SnPbSTe (C2/m) by DFT-PBE => volume 29.9 Å³ per atom
TiPdSi2 (Pmc21), +1.5% biaxial strain in the (001) plane by DFT-PBEsol (remark: doubtful: the average over energy may be far from the value at the Fermi level itself, and can even change the other way) => density of states within about 0.2 eV of the Fermi level 0.418 states/eV per atom
δ-Al₃Pd₂ (P3̄m1), biaxially strained by +3% in the (112̄0) plane by DFT (r2SCAN) => density of states within about 0.2 eV of the Fermi level 0.223 states/eV per atom
PtCo₃Te₄ (P2/m) by DFT-PBE => density 9.704 g/cm³, mean distance to the nearest neighbour 2.626 Å, lattice constant a 5.393 Å, lattice constant b 3.992 Å, lattice constant c 7.016 Å, β of the conventional cell 91.46 °
ZnSn₂O₃, two-dimensional (2D) nanosheet, in-plane εxx = εyy = +4% by DFT (r2SCAN) (remark: doubtful: it relaxed to a cell whose proportions differ from the given one's by over 8%) => ionization energy 5.28 eV
PbSn4Te5 (I4/mmm) by PET-MAD-S 1.6 (machine-learned potential) => volume 33.1 Å³ per atom
GeSi₂ (I4̄m2), -2% uniaxial strain parallel to [001] by GLLB-SC => calculated smallest direct gap 0.671 eV
MnFeNi2 (Pmmm), +1% biaxial strain in the (001) plane by MEAM (force field) => volume 11.7 Å³ per atom
tetragonal indium monotelluride (I4/mcm), -1.5% uniaxial strain parallel to [110] by DFT-PBE => volume 32.9 Å³ per atom; vs observed: unstrained InTe (Fm-3m): volume = 29.22 Å³/atom (diffraction)
chalcopyrite magnesium silicon nitride by PW91 => formation energy -1.14 eV per atom
Ni₂Ru₂SiGe (P3m1), at the lattice parameters of Co₂Ni₂SiGe by DFT-PBE => mean distance to the nearest neighbour 2.367 Å, mean distance from the Ru site to its first shell of neighbours 2.581 Å
SnAuLi₂ (F4̄3m), under an applied pressure of 1.5 GPa by optB88-vdW => density of states within about 0.2 eV of the Fermi level 0.257 states/eV per atom, mean Fermi velocity 10.43 10⁵ m/s
GaIn₃Te₄ (I4̄2m) by DFT (LDA) => lowest optical phonon at the zone centre (negative if imaginary) -31.46 cm⁻¹
ZrHfSr₂O₆ (Pmma) by DFT-PBE => density 6.392 g/cm³, mean distance to the nearest neighbour 2.180 Å, lattice constant a 8.210 Å, lattice constant b 5.847 Å, lattice constant c 5.855 Å
MoHfN₂ (P6̄m2) by DFT-PBE => lowest optical phonon at the zone centre (negative if imaginary) 108.7 cm⁻¹
lutetium tantalate (Pmn2₁) by DFT-PBEsol => density 5.545 g/cm³, mean distance to the nearest neighbour 1.929 Å, lattice constant a 3.966 Å, lattice constant b 6.472 Å, lattice constant c 9.797 Å, mean distance from the Lu site to its 5 nearest neighbours 2.140 Å; vs observed: LuTaO4 (phase not stated): density = 9.75 g/cm³